First-principles data

## Mg4Rh7As6 in Im-3m, neutral rhodium-site vacancy (VRh) (4-fold site), 34 atoms/cell
PBEsol results
density of states within about 0.4 eV of the Fermi level: 0.358 states/eV per atom

## Na3SmBr6 in R-3
PBEsol results
lattice constant a: 7.377 Å
lattice constant c: 20.22 Å
density: 3.653 g/cm³
mean distance to the nearest neighbour: 2.868 Å
shortest distance between two atoms: 2.843 Å
expt.: a = 7.408, c = 19.989 Å (single crystal, single-crystal XRD)

## PtPdTe4 in C2/m
HISS results
computed band gap: 0.00 eV

## HfTiTe4 in Imma
PET-OMAD-S (machine-learned potential) results
bulk modulus: 38 GPa

## EuHCl (europium hydride chloride) in P4/nmm
HSE06 results
largest spin moment on one atom: 6.853 μB

## Nb2S5 in C2/c
r2SCAN results
density: 3.605 g/cm³
mean distance to the nearest neighbour: 2.278 Å
lattice constant a: 15.22 Å
lattice constant b: 6.348 Å
lattice constant c: 6.907 Å
β of the conventional cell: 107.1 °

## La2Pd4InGe3 in P-4m2, neutral palladium antisite on the germanium site (PdGe) (4-fold site), 30-atom host supercell, chemical potentials taken from the elemental phases
r2SCAN+SOC results
remark: doubtful: it includes the strain energy of another functional's geometry
formation energy: 0.26 eV

## HfTa5C6 in P-3m1
HSE06 results
density of states within about 0.4 eV of the Fermi level: 0.251 states/eV per atom

## Ni4Zn(10-11) surface in R-3m, 6.5 Å thick
HSE06 results
remark: doubtful: it includes the strain energy of another functional's geometry
surface energy: 1.47 J/m2

## ordered Ga0.25Al0.75P0.75As0.25 in Cm, boron substituting for gallium (BGa), substitution level 1/4
DD-RSH-CAM results
computed widest gap near the Fermi level: 2.226 eV
computed gap between filled and empty levels: 2.226 eV

## ZrNbSb(100) surface in Pnma, 14.7 Å thick
r2SCAN results
density of states within about 0.2 eV of the Fermi level: 0.643 states/eV per atom

## PtCu8 in I4/mmm, neutral copper-site vacancy (VCu) (next to 10 Cu and 2 Pt), 27-atom host supercell, Cu-rich regime
PET-OMat-S (machine-learned potential) results
formation energy: 1.15 eV